| formula | symmetry | case | experimental value | theory | remark | result |
|---|---|---|---|---|---|---|
| trigonal Mg₂VO₃ | P3̄m1 | temperature: 300 | - | DFT-r2SCAN | without scattering by spins | largest principal value of the r2SCAN BTE lattice thermal conductivity tensor at room temperature 29.61 W/mK; directionally averaged lattice thermal conductivity κl at room temperature for a monoisotopic composition (Peierls–Boltzmann equation, r2SCAN) 30.05 W/mK; lattice thermal conductivity along the a axis at room temperature from the Boltzmann transport equation with r2SCAN 29.61 W/mK; lattice thermal conductivity along the b axis at room temperature (BTE, r2SCAN) 29.61 W/mK; lattice thermal conductivity κL in the c direction at room temperature from the phonon BTE with the r2SCAN functional 24.14 W/mK |
| orthorhombic CsY₂Ag₃Te₅ | Cmcm | temperature: 300 | - | DFT-r2SCAN | - | largest principal value of the r2SCAN BTE lattice thermal conductivity tensor at room temperature 0.86 W/mK; directionally averaged lattice thermal conductivity κl at room temperature for a monoisotopic composition (Peierls–Boltzmann equation, r2SCAN) 0.66 W/mK; r2SCAN BTE 4ph share of heat-carrying phonon scattering at room temperature 14.2 %; Λ at κ_cum/κL = 0.5 (r2SCAN phonon BTE, 300 K) 22.3 nm; lattice thermal conductivity along the a axis at room temperature from the Boltzmann transport equation with r2SCAN 0.86 W/mK; lattice thermal conductivity along the b axis at room temperature (BTE, r2SCAN) 0.51 W/mK |
| La2GaAlO6 | P21/c | temperature: 300 | - | DFT-r2SCAN | - | largest principal value of the r2SCAN BTE lattice thermal conductivity tensor at room temperature 5.74 W/mK; directionally averaged lattice thermal conductivity κl at room temperature for a monoisotopic composition (Peierls–Boltzmann equation, r2SCAN) 5.02 W/mK; r2SCAN BTE 4ph share of heat-carrying phonon scattering at room temperature 10.1 %; Λ at κ_cum/κL = 0.5 (r2SCAN phonon BTE, 300 K) 15.2 nm; lattice thermal conductivity along the a axis at room temperature from the Boltzmann transport equation with r2SCAN 5.24 W/mK; lattice thermal conductivity along the b axis at room temperature (BTE, r2SCAN) 4.41 W/mK |
| tetragonal Mg₂GaSbN₄ | I4̄2m | temperature: 300 | - | DFT-r2SCAN | - | largest principal value of the r2SCAN BTE lattice thermal conductivity tensor at room temperature 78.73 W/mK; directionally averaged lattice thermal conductivity κl at room temperature for a monoisotopic composition (Peierls–Boltzmann equation, r2SCAN) 79.51 W/mK; r2SCAN BTE 4ph share of heat-carrying phonon scattering at room temperature 2.6 %; Λ at κ_cum/κL = 0.5 (r2SCAN phonon BTE, 300 K) 239.7 nm; lattice thermal conductivity along the a axis at room temperature from the Boltzmann transport equation with r2SCAN 78.73 W/mK; lattice thermal conductivity along the b axis at room temperature (BTE, r2SCAN) 78.73 W/mK |
| monoclinic Cs₅SnAs₂P | P2₁/c | - | - | r2SCAN+rVV10 | - | largest principal value of the r2SCAN BTE lattice thermal conductivity tensor at room temperature 0.35 W/mK |
| zircon-type NbBO₄ | - | temperature: 300 | - | DFT-r2SCAN | - | largest principal value of the r2SCAN BTE lattice thermal conductivity tensor at room temperature 46.19 W/mK; directionally averaged lattice thermal conductivity κl at room temperature for a monoisotopic composition (Peierls–Boltzmann equation, r2SCAN) 38.61 W/mK; r2SCAN BTE 4ph share of heat-carrying phonon scattering at room temperature 2.3 %; Λ at κ_cum/κL = 0.5 (r2SCAN phonon BTE, 300 K) 108.8 nm; lattice thermal conductivity along the a axis at room temperature from the Boltzmann transport equation with r2SCAN 34.56 W/mK; lattice thermal conductivity along the b axis at room temperature (BTE, r2SCAN) 34.56 W/mK |
| cubic Cu₃TaTe₄ | P4̄3m | temperature: 300 | - | r2SCAN+rVV10 | - | largest principal value of the r2SCAN BTE lattice thermal conductivity tensor at room temperature 5.07 W/mK; directionally averaged lattice thermal conductivity κl at room temperature for a monoisotopic composition (Peierls–Boltzmann equation, r2SCAN) 5.14 W/mK; r2SCAN BTE 4ph share of heat-carrying phonon scattering at room temperature 8.3 %; Λ at κ_cum/κL = 0.5 (r2SCAN phonon BTE, 300 K) 85.5 nm; lattice thermal conductivity along the a axis at room temperature from the Boltzmann transport equation with r2SCAN 5.07 W/mK; lattice thermal conductivity along the b axis at room temperature (BTE, r2SCAN) 5.07 W/mK |
| MgNb4Se8 | F-43m | temperature: 300 | - | DFT-r2SCAN | - | largest principal value of the r2SCAN BTE lattice thermal conductivity tensor at room temperature 5.94 W/mK; directionally averaged lattice thermal conductivity κl at room temperature for a monoisotopic composition (Peierls–Boltzmann equation, r2SCAN) 6.03 W/mK; r2SCAN BTE 4ph share of heat-carrying phonon scattering at room temperature 3.0 %; Λ at κ_cum/κL = 0.5 (r2SCAN phonon BTE, 300 K) 94.4 nm; lattice thermal conductivity along the a axis at room temperature from the Boltzmann transport equation with r2SCAN 5.94 W/mK; lattice thermal conductivity along the b axis at room temperature (BTE, r2SCAN) 5.94 W/mK |
| trigonal Zn₄Ta₂O₉ | P3̄c1 | - | - | DFT-r2SCAN | - | largest principal value of the r2SCAN BTE lattice thermal conductivity tensor at room temperature 3.10 W/mK |
| tetragonal ZnAl₂SnSb₄ | I4̄2m | temperature: 300 | - | DFT-r2SCAN | - | largest principal value of the r2SCAN BTE lattice thermal conductivity tensor at room temperature 21.43 W/mK; directionally averaged lattice thermal conductivity κl at room temperature for a monoisotopic composition (Peierls–Boltzmann equation, r2SCAN) 21.19 W/mK; r2SCAN BTE 4ph share of heat-carrying phonon scattering at room temperature 14.6 %; Λ at κ_cum/κL = 0.5 (r2SCAN phonon BTE, 300 K) 509.2 nm; lattice thermal conductivity along the a axis at room temperature from the Boltzmann transport equation with r2SCAN 21.43 W/mK; lattice thermal conductivity along the b axis at room temperature (BTE, r2SCAN) 21.43 W/mK |
| calcite-type AlBO₃ | R3̄c | temperature: 300 | - | DFT-r2SCAN | - | largest principal value of the r2SCAN BTE lattice thermal conductivity tensor at room temperature 45.21 W/mK; directionally averaged lattice thermal conductivity κl at room temperature for a monoisotopic composition (Peierls–Boltzmann equation, r2SCAN) 44.96 W/mK; r2SCAN BTE 4ph share of heat-carrying phonon scattering at room temperature 3.3 %; Λ at κ_cum/κL = 0.5 (r2SCAN phonon BTE, 300 K) 36.4 nm; lattice thermal conductivity along the a axis at room temperature from the Boltzmann transport equation with r2SCAN 45.21 W/mK; lattice thermal conductivity along the b axis at room temperature (BTE, r2SCAN) 45.21 W/mK |
| rhombohedral Sc₂PdB₃C₃Bi | R3 | temperature: 300 | - | DFT-r2SCAN | - | largest principal value of the r2SCAN BTE lattice thermal conductivity tensor at room temperature 25.86 W/mK; directionally averaged lattice thermal conductivity κl at room temperature for a monoisotopic composition (Peierls–Boltzmann equation, r2SCAN) 22.73 W/mK; r2SCAN BTE 4ph share of heat-carrying phonon scattering at room temperature 5.2 %; Λ at κ_cum/κL = 0.5 (r2SCAN phonon BTE, 300 K) 23.4 nm; lattice thermal conductivity along the a axis at room temperature from the Boltzmann transport equation with r2SCAN 25.86 W/mK; lattice thermal conductivity along the b axis at room temperature (BTE, r2SCAN) 25.86 W/mK |
| Cs3SbTe4 | Pnma | temperature: 300 | - | r2SCAN+rVV10 | - | largest principal value of the r2SCAN BTE lattice thermal conductivity tensor at room temperature 0.28 W/mK; directionally averaged lattice thermal conductivity κl at room temperature for a monoisotopic composition (Peierls–Boltzmann equation, r2SCAN) 0.24 W/mK; r2SCAN BTE 4ph share of heat-carrying phonon scattering at room temperature 19.6 %; Λ at κ_cum/κL = 0.5 (r2SCAN phonon BTE, 300 K) 7.2 nm; lattice thermal conductivity along the a axis at room temperature from the Boltzmann transport equation with r2SCAN 0.24 W/mK; lattice thermal conductivity along the b axis at room temperature (BTE, r2SCAN) 0.28 W/mK |
| Pb3BiNiNb3O13 | Pc | temperature: 300 | - | DFT-r2SCAN | without scattering by spins | largest principal value of the r2SCAN BTE lattice thermal conductivity tensor at room temperature 1.07 W/mK; directionally averaged lattice thermal conductivity κl at room temperature for a monoisotopic composition (Peierls–Boltzmann equation, r2SCAN) 0.98 W/mK; lattice thermal conductivity along the a axis at room temperature from the Boltzmann transport equation with r2SCAN 1.02 W/mK; lattice thermal conductivity along the b axis at room temperature (BTE, r2SCAN) 1.07 W/mK; lattice thermal conductivity κL in the c direction at room temperature from the phonon BTE with the r2SCAN functional 0.85 W/mK |
| rhombohedral CdGa₄ON₄ | R3m | temperature: 300 | - | DFT-r2SCAN | - | largest principal value of the r2SCAN BTE lattice thermal conductivity tensor at room temperature 67.16 W/mK; directionally averaged lattice thermal conductivity κl at room temperature for a monoisotopic composition (Peierls–Boltzmann equation, r2SCAN) 56.67 W/mK; r2SCAN BTE 4ph share of heat-carrying phonon scattering at room temperature 7.3 %; Λ at κ_cum/κL = 0.5 (r2SCAN phonon BTE, 300 K) 91.5 nm; lattice thermal conductivity along the a axis at room temperature from the Boltzmann transport equation with r2SCAN 67.16 W/mK; lattice thermal conductivity along the b axis at room temperature (BTE, r2SCAN) 67.16 W/mK |
| rhombohedral Y₂O₃ | R3̄c | temperature: 300 | Y2O3 (Ia-3): thermal conductivity 13.6 W/(m K) (295 K) | DFT-r2SCAN | - | largest principal value of the r2SCAN BTE lattice thermal conductivity tensor at room temperature 13.73 W/mK; directionally averaged lattice thermal conductivity κl at room temperature for a monoisotopic composition (Peierls–Boltzmann equation, r2SCAN) 13.36 W/mK; r2SCAN BTE 4ph share of heat-carrying phonon scattering at room temperature 3.0 %; Λ at κ_cum/κL = 0.5 (r2SCAN phonon BTE, 300 K) 92.2 nm; lattice thermal conductivity along the a axis at room temperature from the Boltzmann transport equation with r2SCAN 13.73 W/mK; lattice thermal conductivity along the b axis at room temperature (BTE, r2SCAN) 13.73 W/mK |
| rhombohedral MnCN₂ | R3̄m | temperature: 300 | - | DFT-r2SCAN | without scattering by spins | largest principal value of the r2SCAN BTE lattice thermal conductivity tensor at room temperature 12.50 W/mK; directionally averaged lattice thermal conductivity κl at room temperature for a monoisotopic composition (Peierls–Boltzmann equation, r2SCAN) 10.03 W/mK; lattice thermal conductivity along the a axis at room temperature from the Boltzmann transport equation with r2SCAN 8.79 W/mK; lattice thermal conductivity along the b axis at room temperature (BTE, r2SCAN) 8.79 W/mK; lattice thermal conductivity κL in the c direction at room temperature from the phonon BTE with the r2SCAN functional 12.50 W/mK |
| cubic Ra₂AuP | Fm3̄m | temperature: 300 | - | r2SCAN+rVV10 | - | largest principal value of the r2SCAN BTE lattice thermal conductivity tensor at room temperature 1.40 W/mK; directionally averaged lattice thermal conductivity κl at room temperature for a monoisotopic composition (Peierls–Boltzmann equation, r2SCAN) 1.40 W/mK; r2SCAN BTE 4ph share of heat-carrying phonon scattering at room temperature 28.1 %; Λ at κ_cum/κL = 0.5 (r2SCAN phonon BTE, 300 K) 9.5 nm; lattice thermal conductivity along the a axis at room temperature from the Boltzmann transport equation with r2SCAN 1.40 W/mK; lattice thermal conductivity along the b axis at room temperature (BTE, r2SCAN) 1.40 W/mK |
| tetragonal CuGaGe₂P₄ | I4̄ | temperature: 300 | - | r2SCAN+rVV10 | - | largest principal value of the r2SCAN BTE lattice thermal conductivity tensor at room temperature 54.80 W/mK; directionally averaged lattice thermal conductivity κl at room temperature for a monoisotopic composition (Peierls–Boltzmann equation, r2SCAN) 58.44 W/mK; r2SCAN BTE 4ph share of heat-carrying phonon scattering at room temperature 10.3 %; Λ at κ_cum/κL = 0.5 (r2SCAN phonon BTE, 300 K) 406.6 nm; lattice thermal conductivity along the a axis at room temperature from the Boltzmann transport equation with r2SCAN 54.80 W/mK; lattice thermal conductivity along the b axis at room temperature (BTE, r2SCAN) 54.80 W/mK |
| tetragonal MgZn₄S₅ | I4̄ | temperature: 300 | - | r2SCAN+rVV10 | - | largest principal value of the r2SCAN BTE lattice thermal conductivity tensor at room temperature 21.27 W/mK; directionally averaged lattice thermal conductivity κl at room temperature for a monoisotopic composition (Peierls–Boltzmann equation, r2SCAN) 21.89 W/mK; r2SCAN BTE 4ph share of heat-carrying phonon scattering at room temperature 13.2 %; Λ at κ_cum/κL = 0.5 (r2SCAN phonon BTE, 300 K) 304.3 nm; lattice thermal conductivity along the a axis at room temperature from the Boltzmann transport equation with r2SCAN 21.27 W/mK; lattice thermal conductivity along the b axis at room temperature (BTE, r2SCAN) 21.27 W/mK |
| cubic Mg₂GeO₄ | Fd3̄m | temperature: 300 | - | DFT-r2SCAN | - | largest principal value of the r2SCAN BTE lattice thermal conductivity tensor at room temperature 34.37 W/mK; directionally averaged lattice thermal conductivity κl at room temperature for a monoisotopic composition (Peierls–Boltzmann equation, r2SCAN) 35.88 W/mK; r2SCAN BTE 4ph share of heat-carrying phonon scattering at room temperature 2.5 %; Λ at κ_cum/κL = 0.5 (r2SCAN phonon BTE, 300 K) 118.5 nm; lattice thermal conductivity along the a axis at room temperature from the Boltzmann transport equation with r2SCAN 34.37 W/mK; lattice thermal conductivity along the b axis at room temperature (BTE, r2SCAN) 34.37 W/mK |
| tetragonal SrSe₃ | P4/n | temperature: 300 | - | r2SCAN+rVV10 | - | largest principal value of the r2SCAN BTE lattice thermal conductivity tensor at room temperature 1.12 W/mK; directionally averaged lattice thermal conductivity κl at room temperature for a monoisotopic composition (Peierls–Boltzmann equation, r2SCAN) 0.91 W/mK; r2SCAN BTE 4ph share of heat-carrying phonon scattering at room temperature 8.7 %; Λ at κ_cum/κL = 0.5 (r2SCAN phonon BTE, 300 K) 10.4 nm; lattice thermal conductivity along the a axis at room temperature from the Boltzmann transport equation with r2SCAN 0.80 W/mK; lattice thermal conductivity along the b axis at room temperature (BTE, r2SCAN) 0.80 W/mK |
| wolframite-type ScNbO₄ | P2/c | - | - | DFT-r2SCAN | - | largest principal value of the r2SCAN BTE lattice thermal conductivity tensor at room temperature 10.46 W/mK |
| orthorhombic KSrBi | Pnma | temperature: 300 | - | r2SCAN+rVV10 | - | largest principal value of the r2SCAN BTE lattice thermal conductivity tensor at room temperature 1.17 W/mK; directionally averaged lattice thermal conductivity κl at room temperature for a monoisotopic composition (Peierls–Boltzmann equation, r2SCAN) 0.96 W/mK; r2SCAN BTE 4ph share of heat-carrying phonon scattering at room temperature 9.1 %; Λ at κ_cum/κL = 0.5 (r2SCAN phonon BTE, 300 K) 27.5 nm; lattice thermal conductivity along the a axis at room temperature from the Boltzmann transport equation with r2SCAN 0.67 W/mK; lattice thermal conductivity along the b axis at room temperature (BTE, r2SCAN) 1.17 W/mK |